Calculated properties

formula, symmetry, theory, cell volume per atom [Å^3/atom], observed
Sc4OsPt3, P4/mmm, DFT (r2SCAN), 17.3, -
2H-NbTe2, P63/mmc, rev-vdW-DF2, 26.8, NbTe2 (C2/m): volume = 26.20 Å³/atom (diffraction)
Cu2B2TeS3, C2, DFT (r2SCAN), 15.8, -
Zn2Sn2Sb3As, C2, DFT (r2SCAN), 29.9, -
K2SrAu4, R-3m, r²SCAN+rVV10, 33.5, -
Li2Cu3Ge, R-3m, DFT (r2SCAN), 13.8, -
NaCu2Te2, P-3m1, optB86b-vdW, 23.4, -
Er2Mg2Rh, I4/mmm, DFT (r2SCAN), 23.1, -
BaGa2O(AsO4)2, C2, r²SCAN+U, 14.3, -
Sc6MoO12, R-3, hybrid DFT (HSE06), 11.2, -
Sr2W2N5, C2/m, hybrid DFT (HSE06), 15.5, -
CuMg2InSe4, Cm, hybrid DFT (HSE06), 25.7, -
Ag2AlBSe4, I-4, DFT (r2SCAN), 21.9, -
CaAs2O6, P42/mnm, DFT (r2SCAN), 10.6, -
Dy2O3, P-3m1, PBE0, 13.4, Dy2O3 (Ia-3): volume = 15.01 Å³/atom (diffraction)
YScO3, Ibca, DFT (r2SCAN), 13.4, -